Calculations on Cr3Si-type Mo3Al with r²SCAN yield a volume of 15.1 Å³/atom. With AM05, we obtain for KFeO2 [Pbca, orthorhombic] a volume of 15.5 Å³/atom. Experiment gives it a volume of 15.55 Å³/atom (diffraction). Calculations on CuMnO2 [C2/m, monoclinic] with vdW-DF2 yield a volume of 12.6 Å³/atom. As measured, it has a volume of 11.38 Å³/atom (diffraction). With HSE06, we obtain for demicheleite-(I) (BiSI) a volume of 33.1 Å³/atom. Experimentally, BiSI (Pnma) has a volume of 29.62 Å³/atom (diffraction).